Simulation summary

| Compound | Space group | System | Theory | Remark | Result | experiment |
|---|---|---|---|---|---|---|
| Cu2S (dicopper sulfide) | Cmcm, no. 63 | - | DFT (PBEsol) | doubtful | lattice constant c 6.986 Å | - |
| Sc2ZrTiAu8 | I4/mmm | - | DFT (PBEsol) | - | calculated band gap 0.0 eV | - |
| Zn2LiRu | P4/mmm, no. 123 | - | r2SCAN+SOC | - | density of electronic states g(E) within roughly 0.2 eV on either side of the Fermi level 0.385 states/eV per atom | - |
| BeCdSi2P4 | I-4 | - | r2SCAN+D3(BJ) | - | atomic volume 19 Å³ per atom | - |
| TiIn2MgO6 | R3, no. 146 | - | DD-PBE0 | - | calculated E_g (direct) 4.892 eV | - |
| GeS2 (germanium disulphide) | P4_12_12, no. 92 | - | mBEEF | - | atomic volume 25 Å³ per atom | GeS2 (I-42d): volume = 22.88 Å³/atom (diffraction) |
| Ca2AgSb | Fm-3m | - | PET-MAD-S 1.6 (machine-learned potential) | without LO-TO splitting | highest-frequency Γ mode without LO–TO splitting 172 1/cm | - |
| PtPdF6 | R-3, no. 148 | -0.5% strain applied along the [0001] axis | r2SCAN+SOC | - | density of electronic states g(E) within roughly 0.2 eV on either side of the Fermi level 1.099 states/eV per atom | - |
| GaInAt6 | C2, no. 5 | - | BEEF-vdW | - | calculated band gap 0.7 eV | - |
| RuPd2Sc3 | P4/mmm, no. 123 | - | DFT (PBEsol) | - | product of resistivity and electron mean free path in the ab plane 13.94 10⁻¹⁶ Ω m²; ρλ along the c-axis 7.974 10⁻¹⁶ Ω m²; Hill-averaged Poisson ratio 0.349; polycrystalline longitudinal sound velocity 5.131 km s⁻¹; S-wave velocity of the polycrystalline material 2.472 km s⁻¹; Debye temperature derived from elastic moduli 322.7 K | - |
| TiCu2BaS3Se | P1, no. 1 | - | r2SCAN+D3(BJ)-ATM | without LO-TO splitting | highest-frequency Γ mode without LO–TO splitting 436 1/cm | - |
| Sn2La4Ca2ON | I4/mmm, no. 139 | - | DFT (PBEsol) | - | elastic constant C33 112.7 GPa; elastic constant C44 48.86 GPa; Hill-averaged Poisson ratio 0.248; polycrystalline longitudinal sound velocity 4.573 km s⁻¹; S-wave velocity of the polycrystalline material 2.647 km s⁻¹; Debye temperature derived from elastic moduli 301.7 K | - |
| Zn2PbCs2Te4 | C2/m, no. 12 | - | DFT (r2SCAN) | doubtful | effective mass of electrons 0.35 m_e | - |
| Na2SrI4 | C2/m | - | DFT (r2SCAN) | - | effective mass of electrons 0.63 m_e | - |
| InN (indium mononitride) | F-43m, no. 216 | +1.2% strain applied along the [111] axis | DFT (r2SCAN) | - | atomic volume 16 Å³ per atom | unstrained InN (P63mc): volume = 15.39 Å³/atom (diffraction) |
| MgPb3S4 | Amm2, no. 38 | - | DFT (r2SCAN) | - | density 6.338 g cm⁻³; nearest-neighbor distance averaged over all atoms 2.631 Å; length of lattice vector a 8.318 Å; length of lattice vector b 3.983 Å; lattice constant c 12.24 Å; d_avg (Mg site to first-shell neighbours) 2.444 Å | - |